| crystal | space group | system | functional | remark | result | measured |
|---|---|---|---|---|---|---|
| tetragonal CeB₄C₂ | I4/mmm | - | DFT-r2SCAN | - | calculated density 5.80 g/cc; decomposition energy ΔEd (compound minus competing phases) 248 meV per atom; cohesion energy 6.51 eV per atom; total density of states (TDOS) at EF 0.35 per eV per atom | - |
| trigonal Mn₇Br₁₃ | P3 | - | r²SCAN+U+rVV10 | - | E_f -1.1 eV per atom | - |
| hexagonal Co | P6₃/mmc | - | DFT-r2SCAN | - | E_f 0.0 eV per atom | Co (β, fcc, Fm-3m): formation enthalpy = 0.11 kcal/mol (298 K, relative to α hexagonal Co) |
| LiHfSe2 | P-3m1 | - | DFT-r2SCAN | - | mean atomic volume 20 Å³ per atom | - |
| tetragonal WVCrO₆ | P4₂nm | - | r²SCAN+U | - | calculated density 6.71 g/cc; decomposition energy ΔEd (compound minus competing phases) -2 meV per atom | - |
| pyrite-type CoPS | - | - | DFT-HSE06 | - | computed lowest direct bandgap 2.46 eV | - |
| rhombohedral Gd₄Ba₁₁O₁₇ | R-3m | - | DFT-r2SCAN | - | E_f -3.0 eV per atom | - |
| trigonal BeCsCl₃ | P3₁ | - | r²SCAN+rVV10 | - | mean atomic volume 27 Å³ per atom | - |
| RbYCl3 | P63/mmc | - | r²SCAN+rVV10 | - | calculated density 3.21 g/cc; decomposition energy ΔEd (compound minus competing phases) 134 meV per atom; cohesion energy 4.12 eV per atom; total density of states (TDOS) at EF 0.37 per eV per atom | - |
| rhombohedral Mg₃TeSe₂ | R3m | - | HSEsol | - | mean atomic volume 28 Å³ per atom | - |
| triclinic MnO | P1 | - | r²SCAN+U | - | mean atomic volume 15 Å³ per atom | MnO (Fm-3m): volume = 10.96 Å³/atom (diffraction) |
| orthorhombic Mg₃Tl₂Te₄ | Ibam | - | r²SCAN+rVV10 | - | mean atomic volume 33 Å³ per atom | - |
| tetragonal Mo₂WB₂ | P4/mbm | - | DFT-r2SCAN | - | computed E_gap 0.0 eV | - |
| TlMo2F7 | I4/mmm | - | DFT-r2SCAN | - | computed E_gap 2.1 eV | - |
| hexagonal Nb₃ScO₆ | P6₃/mcm | - | DFT-r2SCAN | - | calculated density 5.87 g/cc; decomposition energy ΔEd (compound minus competing phases) -47 meV per atom; cohesion energy 6.99 eV per atom | - |
| hexagonal Pd₆Mn₆Ge₅ | P-62m | transition: Curie | PBE linear response, Monte Carlo | - | Curie temperature from linear response 523 K | - |
| trigonal PdCs₂Br₆ | P-3m1 | - | DFT-HSE06 | - | computed E_gap 1.6 eV | PdCs2Br6 (Fm-3m): band gap = 1.58 eV (single crystal, diffuse reflectance) |
| triclinic TiCuF₆ | P-1 | - | r²SCAN+U | - | mean atomic volume 13 Å³ per atom | - |
| NaTaCl6 | P312 | - | DFT-r2SCAN | - | net magnetic moment μ 0.0 μB per atom | - |
| monoclinic Cs₃CoO₅ | C2/m | - | r²SCAN+U | - | E_f -1.2 eV per atom | - |
| tetragonal SiO₂ | I-42d | - | DFT-r2SCAN | - | shear modulus μ 32 GPa; modulus of elasticity in tension 68 GPa | SiO2 (P3121): shear modulus = 44.3 GPa (295 K, Voigt-Reuss-Hill average of measured elastic constants); SiO2 (quartz, P3121): Young's modulus = 76 GPa (single crystal, whisker, tensile along whisker axis) |
| CaIr4Be2Zn2 | I4/mmm | - | DFT-r2SCAN | - | incompressibility 120 GPa | - |
| half-Heusler NiTiSi | - | - | DFT-PBE | - | net magnetic moment μ 0.0 μB per atom | - |
| rhombohedral Ga₂MgO₄ | R3m | - | DFT-r2SCAN | - | mean atomic volume 10 Å³ per atom | - |
| orthorhombic WTa₄B₅ | Cmcm | - | DFT-PBE | - | computed E_gap 0.0 eV | - |
| tetragonal SnSrN₂ | I-42d | - | r²SCAN+rVV10 | - | E_f -0.6 eV per atom | - |
| orthorhombic SnNi₄AsP₂ | Pmn2₁ | - | DFT-r2SCAN | - | E_f -0.4 eV per atom | - |
| trigonal AlBaSiH | P-3m1 | - | DFT-r2SCAN | - | calculated density 3.75 g/cc; decomposition energy ΔEd (compound minus competing phases) 11 meV per atom; cohesion energy 3.69 eV per atom | - |
| cubic HgSiO₂ | Fd-3m | - | DFT-HSE06 | - | computed lowest direct bandgap 2.24 eV; calculated density 7.92 g/cc; decomposition energy ΔEd (compound minus competing phases) 301 meV per atom | - |
| ScPtSn | F-43m | - | the RPA on formation and cohesion (on PBEsol's orbitals) | from white Sn | formation energy E_f at the RPA level -1.06 eV per atom | - |
| PaNiP | P63/mmc | - | DFT-r2SCAN | - | calculated density 10.61 g/cc; cohesion energy 5.97 eV per atom; total density of states (TDOS) at EF 0.35 per eV per atom | - |
| SmTaO4 | Cmc21 | - | r²SCAN+rVV10 | - | E_f -3.5 eV per atom | - |